Crystal, Symmetry, System, Method, Remark, Work function Φ [eV], measured
orthorhombic HfZrCN (100), "Pmn2₁, orthorhombic", 6.4 Å thick film, r²SCAN+D3(BJ), -, 3.65, -
Zn, -, "slab cut parallel to the (0001) plane, t ≈ 7 Å, outermost Zn atoms replaced with Al", PBE, -, 3.68, -
ordered Hf₀.₅Zr₀.₅, -, "slab cut parallel to the (112̄0) plane, t ≈ 10 Å, outermost Hf atoms replaced with Ga", PBE, -, 3.60, -
GaSn, -, "slab cut parallel to the (100) plane, t ≈ 11 Å, outermost Sn atoms replaced with Ge", PW91, -, 4.25, -
InBi, P4/nmm, "(100) surface, 9.8 Å film", LDA, -, 4.11, -
C, -, sheet, PW91, doubtful, 4.38, -
Heusler VMn₂Al (110), "Fm3̄m, cubic", 8.1 Å thick film, PBEsol, doubtful, 4.86, -
orthorhombic MgCuAl₂ (001), "Cmcm, orthorhombic", 10.6 Å thick film, r²SCAN, -, 4.28, -
trigonal HfSeTe, "P3m1, trigonal", "two-dimensional crystal, N = 4 layers", LDA, doubtful, 5.16, -
Nb, Im-3m, "(311) surface, 4.0 Å film", PW91, -, 3.91, work function 4.29 eV ((311) face)
AuCuSn₂, -, "slab cut parallel to the (101̄0) plane, t ≈ 7 Å, outermost Sn atoms replaced with In", r²SCAN, -, 3.95, -
NiTe, -, "slab cut parallel to the (101̄0) plane, t ≈ 10 Å, outermost Te atoms replaced with S", SCAN, -, 5.41, -
rhombohedral GeSb₂Te₄ (101̄1), -, 3.7 Å thick film, PBE, -, 4.88, -
orthorhombic NbMo (010), "Cmmm, orthorhombic", 13.8 Å thick film, AM05, -, 4.15, -
WMoSi4, -, "(100) film, about 8 Å thick ({001} on the underlying tetragonal axes)", r²SCAN, -, 4.60, -
orthorhombic PtPdSi₂ (010), "Pmc2₁, orthorhombic", 12.2 Å thick film, revPBE, -, 4.49, -
hexagonal TiO (112̄0), "P6̄m2, hexagonal", 7.0 Å thick film, LDA, -, 3.44, TiO (phase not stated): work function 4.7 eV (photoemission spectroscopy)
rhombohedral Al₃Ni₂ (101̄1), "R3̄m, rhombohedral", 9.5 Å thick film, PBEsol, -, 4.36, -
CaSi, -, "slab cut parallel to the (001) plane, film thickness ~10 Å", r²SCAN, -, 3.51, -
LiPt, -, "slab cut parallel to the (112̄0) plane, t ≈ 8 Å, outermost Li atoms replaced with In", PBE, -, 4.27, -
H-phase Ti₂AlC (112̄0), -, 4.6 Å thick film, r²SCAN, -, 3.76, -
tetragonal LaMn₂Ge₂ (101), "I4/mmm, tetragonal", 11.4 Å thick film, PBE, -, 4.43, -
Pt₂Al₃, -, "slab cut parallel to the (101̄0) plane, t ≈ 11 Å, outermost Al atoms replaced with Ti", PBEsol, -, 4.16, -
hexagonal NbMoN₂ (112̄0), "P6̄m2, hexagonal", 4.3 Å thick film, PBEsol, -, 3.88, -